Computed values

Compound	Space group	System	lab value	Functional	Result
La3YSb4	#65	-	-	r2SCAN	unit-cell parameter a 9.159 Å; b lattice parameter 12.95 Å; unit cell dimension c 4.583 Å; density 6.065 g cm⁻³; average nearest-neighbor distance 3.210 Å
RbAu3Si	R3m	-	-	HSE06	unit-cell parameter a 6.851 Å; unit cell dimension c 8.746 Å; density 9.872 g cm⁻³; average nearest-neighbor distance 2.645 Å; shortest Si–X distance (X in the first shell) 2.445 Å; first-shell Si bond distance (max.) 2.626 Å
Pt6GaGe	#121	-	-	PBEsol	unit-cell parameter a 5.484 Å; unit cell dimension c 7.916 Å; density 18.31 g cm⁻³; average nearest-neighbor distance 2.568 Å
InAlN2	P3m1	-	-	r2SCAN	unit-cell parameter a 3.316 Å; unit cell dimension c 10.87 Å; density 5.447 g cm⁻³; average nearest-neighbor distance 1.970 Å; shortest In–X distance (X in the first shell) 2.094 Å; first-shell In bond distance (max.) 2.195 Å
CaMgSeS	#38	-	-	HSE06	unit-cell parameter a 5.655 Å; b lattice parameter 4.173 Å; unit cell dimension c 16.24 Å; density 3.040 g cm⁻³; average nearest-neighbor distance 2.589 Å; shortest Ca–X distance (X in the first shell) 2.745 Å
Al3NPAs	#44	uniaxial strain ∥ [010]: +0.5%	-	r2SCAN	unit-cell parameter a 3.675 Å; b lattice parameter 3.697 Å; unit cell dimension c 15.10 Å; density 3.250 g cm⁻³; average nearest-neighbor distance 2.184 Å; shortest N–X distance (X in the first shell) 2.023 Å
beta-magnesium silicide	-	-	a = 6.338 Å (300 K), density = 1.9 g/cm³	HSE06	unit-cell parameter a 6.338 Å; density 2.001 g cm⁻³; average nearest-neighbor distance 2.744 Å; shortest Mg–X distance (X in the first shell) 2.744 Å; first-shell Mg bond distance (max.) 2.744 Å
Fr2LuInI6	#225	-	-	r2SCAN	unit-cell parameter a 12.58 Å; density 4.999 g cm⁻³; average nearest-neighbor distance 3.300 Å; average nearest-neighbor distance around Fr (CN = 12) 4.450 Å
Pb3CdSe2Te2	R3m	-	-	HSE06	unit-cell parameter a 4.406 Å; unit cell dimension c 43.07 Å; density 7.892 g cm⁻³; average nearest-neighbor distance 3.061 Å
WC-type niobium nitride	-	-	a = 2.94, c = 2.79 Å (diffraction); NbN (fcc, Fm-3m): density = 8.47 g/cm³	PBEsol	unit-cell parameter a 2.935 Å; unit cell dimension c 2.857 Å; density 8.331 g cm⁻³; average nearest-neighbor distance 2.216 Å; shortest Nb–X distance (X in the first shell) 2.216 Å; first-shell Nb bond distance (max.) 2.216 Å
Pt8NiPd	P4/m	-1.6% biaxial strain in the (001) plane	-	r2SCAN	unit-cell parameter a 6.073 Å; density 19.46 g cm⁻³; average nearest-neighbor distance 2.663 Å
FeAlGe	#129	-	-	r2SCAN	unit-cell parameter a 3.939 Å; unit cell dimension c 5.449 Å; density 6.107 g cm⁻³; average nearest-neighbor distance 2.438 Å; average nearest-neighbor distance around Al (CN = 10) 2.646 Å